Calculated properties

| Crystal | Space group | Method | Result | measured |
|---|---|---|---|---|
| tetragonal CaCo2Si2 | I4/mmm | r2SCAN+rVV10 | theoretical density 4.86 g/cm3; energy relative to competing phases -45 meV per atom; energy of cohesion 4.92 eV atom⁻¹; DOS at EF 0.32 per eV per atom | - |
| triclinic SiClF2 | P-1 | r2SCAN+rVV10 with independent particles and HSE06's gap, at 589 nm | birefringence Δn at 589 nm for a photon energy below the direct gap 0.243; n at 589 nm (for ħω < direct Eg) 1.71 | - |
| orthorhombic CaZrO3 | Pnma | PBEsol | volume 12.7 A^3/atom | volume = 12.87 Å³/atom (diffraction) |
| InF | Cmcm | HSE06 | computed min. direct gap 1.20 eV | - |
| tetragonal ZrSiTe | P4/nmm | anisotropic Eliashberg theory in PBEsol | superconducting transition temperature from anisotropic Eliashberg theory 0.0 K | - |
| BaPtV2O8 | C2/m | r²SCAN | total magnetic moment per atom 0.00 μB per atom | - |
| orthorhombic AlPO4 | C222_1 | r2SCAN+rVV10 | theoretical density 2.46 g/cm3; energy relative to competing phases 16 meV per atom; energy of cohesion 5.99 eV atom⁻¹ | density = 2.28 g/cm³ (orthorhombic (pseudotetragonal), calculated from X-ray cell) |
| Na6Li2Hg | P4/nmm | r2SCAN, from the optical spectrum | Drude plasma energy ħω_p 5.21 eV | - |